| compound | space group | case | functional | volume [Å³/atom] | lab value |
|---|---|---|---|---|---|
| potassium cyanamide | C2/m | - | HSE06 | 18 | - |
| C4HfNb3 | Pm-3m | - | r²SCAN | 12 | - |
| Cd2ZnTe2Se | Cmc21 | - | r²SCAN+rVV10 | 30 | - |
| CaZn(AsO4)(OH) | P212121 | - | r²SCAN | 11 | volume 11.15 Å³/atom (diffraction) |
| Li5O5Ta | C2/m | - | r²SCANh | 10 | - |
| bismuthinite (bismuth sulfide) | Pnma | NSP calculation | r²SCAN+rVV10 | 27 | Bi2S3 (Pnma): volume 24.91 Å³/atom (diffraction) |
| copper magnesium tin sulfide | P-42m | - | r²SCAN | 21 | - |
| NPbSc3 | Pm-3m | NSP calculation | r²SCAN+rVV10 | 18 | - |
| Sc2SnO | Pnma | - | r²SCAN | 19 | - |
| Rb3SbSe4 | Pnma | - | r²SCAN+rVV10 | 36 | - |
| SSb4Te2 | R-3m | - | r²SCAN+rVV10 | 30 | - |
| CuIr2Si3Sr2 | Amm2 | - | r²SCAN | 20 | - |
| BiBr6Cs2Hg | Fm-3m | - | r²SCAN+rVV10 | 38 | - |
| LiS3SrY | Cmcm | - | r²SCAN | 22 | - |
| B4MoY | Pbam | - | r²SCAN | 11 | volume 10.51 Å³/atom (diffraction) |
| xenotime YPO4 | I41/amd | - | HSE06 | 12 | volume 11.94 Å³/atom (diffraction) |
| V5P3 | P63/mcm | - | r²SCAN | 12 | - |
| As3GeInZn | C222 | - | r²SCAN | 24 | - |
| Li2O9Ti4 | P-3c1 | - | HSE06 | 10 | - |
| Cd3Nb2O8 | Cmce | - | HSE06 | 15 | - |
| InSnSe | R-3m | - | r²SCAN+rVV10 | 32 | - |
| Cs2Mg3Te4 | Ibam | - | r²SCAN | 39 | - |
| NdCoGe | P4/nmm | - | r²SCAN | 20 | volume 19.38 Å³/atom (diffraction) |
| Cu2FLa4 | I4/mmm | - | r²SCAN | 26 | - |